rigid-ion Morse (force field) gives B1 SrO (under biaxial strain of +2.25% in the (001) plane) a volume of 17.7 Å³ per atom. Experimentally, unstrained SrO (Fm-3m) has a volume of 17.19 Å³/atom (298 K, diffraction). EAM (force field) predicts that Na in Im-3m (+1% biaxial strain in the (110) plane) has a volume of 40.0 Å³ per atom. As measured, unstrained Na (Im-3m) has a volume of 37.98 Å³/atom (78 K, diffraction). PET-OMAD-S+D3(BJ) (machine-learned potential) gives BeTe in F-43m (at 1.5 GPa) a volume of 20.8 Å³ per atom. r²SCAN gives wurtzite ZnO in P63mc (at 12 GPa) a volume of 11.1 Å³ per atom. When ZnO (P63mc) at ambient pressure is measured, the volume is 11.90 Å³/atom (293 K, diffraction). GGA-PBE predicts that CsCl-type RuTi has a volume of 14.6 Å³ per atom. Measurements on it find a volume of 14.42 Å³/atom (diffraction). r²SCAN predicts that InCuAg in F4̄3m, no. 216 has a volume of 19.1 Å³ per atom. EAM (force field) gives bcc Pb a volume of 31.1 Å³ per atom. Measurements on Pb (Fm-3m) find a volume of 30.33 Å³/atom (diffraction). PET-OMAD-S (machine-learned potential) predicts that TaKS₃ in Pm3̄m, no. 221 has a volume of 22.2 Å³ per atom. GGA-PBE predicts that HfSnO₄ in Cmmm, no. 65 has a volume of 12.7 Å³ per atom. GGA-PBEsol gives theta-TaN (uniaxial [0001] strain of +1.5%) a volume of 10.7 Å³ per atom. Experiment gives unstrained TaN (P-6m2) a volume of 10.78 Å³/atom (diffraction). optB88-vdW predicts that bcc Li (under biaxial strain of -4.5% in the (001) plane) has a volume of 20.2 Å³ per atom. When unstrained Li (Im-3m) is measured, the volume is 21.63 Å³/atom (293 K, diffraction). LDA gives cubic Laves phase LaAl2 in Fd-3m a volume of 21.3 Å³ per atom. GGA-PBEsol gives Al₄Sr in I4/mmm, no. 139 a volume of 21.8 Å³ per atom. MACE-MPA-0 (machine-learned potential) gives PbCdO₃ in R3̄c, no. 167 a volume of 15.0 Å³ per atom. GGA-PBEsol gives Zn₂MgO₃ in I4̄m2, no. 119 a volume of 11.8 Å³ per atom. GGA-PBEsol predicts that hexagonal NiSe has a volume of 14.7 Å³ per atom. In the lab, it shows a volume of 15.51 Å³/atom (diffraction). GGA-PBEsol gives GaYN₂ in P4̄m2, no. 115 (at 7.5 GPa) a volume of 13.7 Å³ per atom. GGA-PBEsol gives WSi2C3 in I-4m2 a volume of 11.2 Å³ per atom. GGA-PBEsol predicts that tetragonal rutile SnO₂ has a volume of 12.2 Å³ per atom. Experimentally, SnO2 (P42/mnm) has a volume of 11.92 Å³/atom (diffraction). optB88-vdW predicts that rock salt BaSe in Fm3̄m, no. 225 has a volume of 37.3 Å³ per atom. In the lab, it shows a volume of 35.94 Å³/atom (diffraction). GGA-PBE predicts that AlB₂P₃ in Imm2, no. 44 has a volume of 14.4 Å³ per atom. GGA-PBEsol predicts that AlGa₂N₃ in I4̄m2, no. 119 (under biaxial strain of +1% in the (001) plane) has a volume of 11.2 Å³ per atom. PET-OMat-S (machine-learned potential) predicts that ordered ZnS₀.₅Te₀.₅ in P4̄m2, no. 115 has a volume of 24.7 Å³ per atom. r²SCAN gives C15 V₂Ta in Fd3̄m, no. 227 (at 6 GPa) a volume of 14.5 Å³ per atom. Experiment gives V2Ta (Fd-3m) at ambient pressure a volume of 15.29 Å³/atom (diffraction).